At the GLLB-SC level, GeF2 (Pnma) shows a harmonic mean of the directional hole effective masses of 3.120 m0.

According to PBE, NbTaN₂ (Cm, No. 8) has an electronic DOS in a window of about ±0.4 eV centered on the Fermi energy of 0.090 states/eV per atom and an energy relative to the Imm2 ordering with 58% unlike pairs of -1.071 meV/atom.

At the r²SCAN level, Mn₂Ba₂As₂O (P6₃/mmc, No. 194) (remark: not the ground state) shows a heat of formation of -1.4 eV/atom.

According to SevenNet-0 (machine-learned potential), TlZnLuC₂ (P4̄m2, No. 115) has a heat of formation of 0.7 eV/atom.

According to PBEsol, a sheet of GeSnS2Se2 has an electron affinity χ of 5.6 eV.

At the LAK level, CdCa₂Sb (Amm2, No. 38) (using the Ca₂GaSb cell parameters) shows an electronic DOS in a window of about ±0.2 eV centered on the Fermi energy of 0.205 states/eV per atom and an average vF of 5.874 10⁵ m/s.

According to MACE-MPA-0 (machine-learned potential), Zn₃SSeTe (Cm, No. 8) (uniaxial strain ∥ [010]: -0.8%) has a strain-induced change in total energy of 0.327 meV/atom and a uniaxial stress (+ tensile, − compressive) of -0.542 GPa.

At the PBE level, CdMn5S6 (C2/m) (remark: not the ground state) shows a ρ_calc of 4.557 g cm⁻³, an average nearest-neighbor distance of 2.536 angstrom, a unit-cell parameter a of 13.48 angstrom, a length of lattice vector b of 3.663 angstrom, a cell parameter along the c axis of 8.864 angstrom and a conventional unit cell angle β of 105.3 °.

At the PBEsol level, CuBa₂S₃ (P6̄, No. 174) (at a pressure of 6 GPa) shows a calculated band-gap energy of 0.0 eV.

At the rev-vdW-DF2 level, Sn₃SiS₄Se₄ (P3̄m1, No. 164) shows a heat of formation of -0.4 eV/atom.

At the optB86b-vdW level, wurtzite CdTe (remark: doubtful: it includes the strain energy of another functional's geometry) shows a heat of formation of -0.4 eV/atom. As measured, CdTe (F-43m) has a formation enthalpy of -93 kJ/mol, or -0.48 eV/atom (298 K, thermochemical tables).

At the PBE level, TaBiCa₂O₆ (P4/mmm, No. 123) shows an electronic DOS in a window of about ±0.2 eV centered on the Fermi energy of 0.098 states/eV per atom.

According to PET-OMAD-S (machine-learned potential), Ba3HfZr2O9 (Cmmm) (+1% biaxial strain in the (001) plane) has a volume per atom of 15 Å3/atom.

According to r²SCAN, bcc Ti has an electronic DOS in a window of about ±0.2 eV centered on the Fermi energy of 2.228 states/eV per atom, an average vF of 3.023 10⁵ m/s, a stiffness matrix element C11 of 89.16 GPa, a stiffness matrix element C12 of 124.2 GPa and a stiffness matrix element C44 of 43.92 GPa.

According to SCAN, antifluorite Na₂Te (uniaxial strain ∥ [111]: +1.6%) has a calculated Eg (direct) of 2.596 eV.

According to PBE, Ag₃Li₂F₆ (C2/m, No. 12) (remark: doubtful: the average over energy may be far from the value at the Fermi level itself, and can even change the other way) has an electronic DOS in a window of about ±0.4 eV centered on the Fermi energy of 0.410 states/eV per atom.

At the GW (G₀W₀@PBE) level, rock-salt PbSe (Fm3̄m, No. 225) shows a calculated band-gap energy of 0.8 eV. When it is measured, the band gap is 0.27 eV (halite).

At the PBEsol level, Zn₃Mn (Pm3̄m, No. 221) (remark: not the ground state) shows a bulk elastic modulus of 103 GPa.

According to vdW-DF-cx, Mg₂SSe (R3̄m, No. 166) has a calculated Eg (direct) of 2.805 eV.

According to WC, FePt₃ (R3̄m, No. 166) has a magnetic moment of 0.9 μB per atom. In experiments on Fe0.25Pt0.75 (alloy, Fm-3m), the saturation moment per atom is 0.94 μB (4.2 K, magnetization).

According to PBE, CSi₂O₆ (C222, No. 21) has an electron effective mass of 0.55 m0.

At the r²SCAN level, ZrHf₂Y (Pmm2, No. 25) shows a lowest ω_opt(Γ) (< 0 if imaginary) of 74.02 cm-1.

At the LAK level, Sn₄Ge₄Te₉S₃ (P1, No. 1) (remark: doubtful: it includes the strain energy of another functional's geometry) shows a heat of formation of -0.2 eV/atom.

At the PBEsol level, TaSiC2 (P63mc) (-1.5% uniaxial strain along [1-100]) shows a ⟨ε⊥⟩ of 0.353 %.